DFT results

When Pb3CdS2Se2 [R3m] (-1.5% biaxial strain in the (11-20) plane) is calculated with HSE, the (11-20) out-of-plane strain is 1.690 %.
We ran r²SCAN on In2O3 [C2/m] (at 5 GPa) and found that its lattice parameter along the a axis is 13.54 angstrom, its b-axis lattice constant is 3.283 angstrom, its cell length c is 8.248 angstrom, its mass density is 7.688 g/cm3, its avg. NN distance r_NN is 2.124 angstrom and its shortest O–neighbor distance in the first coordination shell is 2.065 angstrom. When In2O3 (Ia-3) at ambient pressure is measured, the density is 7.2 g/cm³.
We ran SevenNet-l3i5 (machine-learned potential) on Ag3Mn3VS8 [R-3m] (under biaxial strain of +1.5% in the (0001) plane) and found that its strain energy per atom is 2.346 meV/atom and its avg. in-plane stress (+ = tension) is 1.340 GPa.
We ran HSE on Zr6RuSi2 [P-62m] (remark: without LO-TO splitting) and found that its top zone-centre optical mode is 314 cm^-1.
When TiRhCoPb [R3m] is calculated with MS1, the magnetic moment per atom is 0.00 μ_B/atom.
When Au2In2Sb [P-3m1] ((0001) in-plane biaxial strain of +2%, no out-of-plane cell relaxation) is calculated with PBEsol+D3 (remark: doubtful), the DOS near E_F (about ±0.2 eV) is 0.407 states/eV per atom.
When Lu3Zn4Si2 [P-62m] is calculated with OFR2, the ΔH_f is -0.57 eV atom⁻¹.
When NbV2CrN4 [Cmmm] is calculated with optB88-vdW, the magnetic moment per atom is 0.13 μ_B/atom.
When Mg2Pb3SSe4 [R3m] is calculated with GW (G0W0 from r²SCAN), the calculated smallest valence-to-conduction band gap at the same k-point is 1.701 eV.
We ran GGA-PBEsol on BaMnOsO6 [P-31m] and found that its ΔH_f is -1.73 eV atom⁻¹.
When GdSn3 [P4/mmm] (uniaxial strain ε = -1.5% along [110]) is calculated with CHGNet 0.3.0 (machine-learned potential), the atomic volume is 26.3 A^3/atom. When unstrained GdSn3 (Pm-3m) is measured, the volume is 25.46 Å³/atom (diffraction).
We ran GGA-PBEsol on Mn3As [Pm-3n] and found that its elastic stiffness constant C44 is 65.94 GPa, its largest local magnetic moment (spin contribution) is 1.109 μ_B, its ν_VRH is 0.387, its polycrystalline P-wave velocity is 5.590 km/s, its polycrystalline shear wave velocity is 2.400 km/s and its Debye temperature (elastic) is 360.5 K.
We ran rev-vdW-DF2 on Sn3Zr2SSe9 [P3m1] (uniaxially strained by +3% along [11-20], zero transverse strain) (remark: doubtful: the gap is so narrow that the bands may be inverted) and found that its electron effective mass is 0.47 m_0.
We ran r²SCAN on WHfO4 [P4/nbm] (remark: doubtful: it includes the strain energy of another functional's geometry) and found that its ΔH_f is -2.67 eV atom⁻¹.
We ran r²SCAN+D3(BJ) on ZnSb2Te [R3m] and found that its shear modulus (VRH average) is 19.78 GPa, its modulus of elasticity (Hill average) is 50.01 GPa, its elastic stiffness constant C11 is 77.39 GPa, its elastic stiffness constant C12 is 30.19 GPa, its elastic stiffness constant C13 is 18.43 GPa and its elastic stiffness constant C33 is 45.02 GPa.
When Al4NAsSb2 [P3m1] is calculated with OFR2 (remark: doubtful: it includes the strain energy of another functional's geometry), the ΔH_f is -0.19 eV atom⁻¹.